Within DFT-PBEsol, A15 V₃Ge (Pm3̄n) (-1% [001] uniaxial strain) is found to have a cell volume per atom of 13.0 Å³/atom. When unstrained V3Ge (Pm-3n) is measured, the volume is 13.48 Å³/atom (diffraction).
SrCaPt₃Zn intermetallic (R3m) (10 GPa) was studied in AM05, where its cell volume per atom equals 17.4 Å³/atom.